crystal & symmetry & case & measured & method & calculated electronic band gap [eV] \\
\hline
wurtzite CdS & P63mc & at 2 GPa & CdS (P63mc) at ambient pressure: band gap 2.42 eV (bulk) & GGA-PBEsol & 1.11 \\
rock-salt BaSe & Fm-3m & at 4 GPa & BaSe (Fm-3m) at ambient pressure: band gap 3.7 eV & GW (G0W0@PBE) & 2.87 \\
AlB3N4 & No. 115 & - & - & PBE0@PBE & 5.29 \\
C & No. 166 & 1 GPa & C (phase not stated) at ambient pressure: band gap 5.5 eV (293 K, insulating carbon) & HSE & 0.00 \\
BN & No. 187 & WC-type input structure & BN (phase not stated): band gap 6.4 eV (300 K, indirect) & GFN1-xTB (tight binding) & 0.00 \\
zinc-blende GaAs & F-43m & +2.4% biaxial strain in the (001) plane, other dimensions held & unstrained GaAs (F-43m): band gap 1.43 eV (bulk) & GGA-PBE & 0.00 \\
AlBNP & No. 156 & 8 GPa & - & HSE & 1.95 \\
Pd2AgSn & No. 187 & - & - & vdW-DF-cx & 0.00 \\
ScAlN2 & P-4m2 & -2.4% biaxial strain in the (001) plane, other dimensions held & - & PBE0 & 4.12 \\
HfTiB2 & P4/mmm & - & - & RPBE & 0.00 \\
wurtzite ZnO & P63mc & +0.75% uniaxial strain along [0001] & unstrained ZnO (wurtzite, P63mc): band gap 3.4 eV (300 K) & GGA-PBEsol & 0.70 \\
Ca2PI & R-3m & - & - & HSE06@PBE & 2.43 \\
CsK3F4 & No. 221 & - & - & PBE0@PBE & 7.86 \\
cubic SrF2 & No. 225 & -2.4% equibiaxial strain in (001), other strain components zero & - & PBE+D3(BJ) & 7.17 \\
Bi2O2Se & I4/mmm & +1.5% biaxial strain in the (001) plane & - & GGA-PBEsol & 0.25 \\
hexagonal diamond Si & P63/mmc & - & band gap 1.2 eV (4-layer polytype, optical transmission) & SCC-DFTB (tight binding) & 1.26 \\
AuGaPAs & No. 156 & in the unit cell of InGaPAs & - & GGA-PBEsol & 0.00 \\
SrAg & P4/mmm & - & - & GGA-PBEsol & 0.00 \\
GeSi3 & P3m1 & +0.8% biaxial strain in the (0001) plane & - & HSE & 1.16 \\
wurtzite ZnSe & P63mc & - & band gap 2.8 eV (wurtzite, 300 K, direct) & GGA-PBEsol & 1.28 \\
BaHgO2 & No. 166 & - & - & GGA-PBEsol & 2.35 \\
MgZnSe2 & No. 156 & - & - & HSE03 & 2.58 \\
ScC2 & No. 191 & in the unit cell of ScB2 & - & revPBE & 0.00 \\
YGaN2 & No. 156 & -1.5% biaxial strain parallel to (11-20) & - & DFT-LDA & 0.97 \\
L12 CuPd3 & - & - & - & GGA-PBE & 0.00 \\
hexagonal InGaO3 & No. 194 & uniaxial strain ∥ [0001]: -0.8% & unstrained InGaO3 (β-Ga2O3 type, C2/m): band gap 3.3 eV (approximate) & HSE06@PBE & 3.15 \\
wurtzite AlN & No. 186 & uniaxial strain ∥ [11-20]: -2.25% & unstrained AlN (2H, P63mc): band gap 6.2 eV (300 K) & GW (G0W0@PBEsol) & 5.96 \\
3C-Ag & - & - & band gap 0 eV (a metal, no gap) & AM05 & 0.00 \\
Al2GaN3 & No. 164 & - & Al2GaN3 (alloy, P63mc): band gap 4.87 eV (film, optical transmittance and reflectance) & GW (G0W0@PBE) & 4.24 \\
VGeSi & No. 107 & - & - & GGA-PBEsol & 0.00 \\
fluorite-type CoSi2 & - & uniaxial strain ∥ [001]: -1% & - & optB88-vdW & 0.00 \\
MgZn2O3 & No. 139 & uniaxial strain ∥ [001]: -1.5% & MgZn2O3 (alloy, P63mc): band gap 3.99 eV (film, optical transmission) & HSE & 3.43 \\